Calculated properties

Formula; Space group; Case; observed; Method; Result
Pt₆Ni₂Al intermetallic; #12; -; -; EAM (force field); "shear modulus (Hill average) 67.10 GPa; Young's modulus (Hill average) 184.2 GPa; Poisson's ratio (Hill average) 0.373; longitudinal speed of sound in a polycrystal 4.377 km/s; transverse speed of sound in a polycrystal 1.971 km/s; elastic Debye temperature 274.3 K"
Si₄C; #141; P at the Si position (next to 2 C), 1 out of 40; -; DFT (LDA); density of states within about 0.4 eV of the Fermi level 0.137 states/eV per atom
pyrite-type zinc peroxide; -; Ir at the Zn position, 1 out of 8; ZnO2 (Pa-3): band gap = 4.6 eV (nanostructure, optical absorption); N12; "computed widest gap near the Fermi level 0.664 eV; computed gap between filled and empty levels 0.000 eV"
TaWS3Se; P1; Bi substituting for Ta (next to 6 S), 1 in 4; -; rVV10; density of states within about 0.4 eV of the Fermi level 0.420 states/eV per atom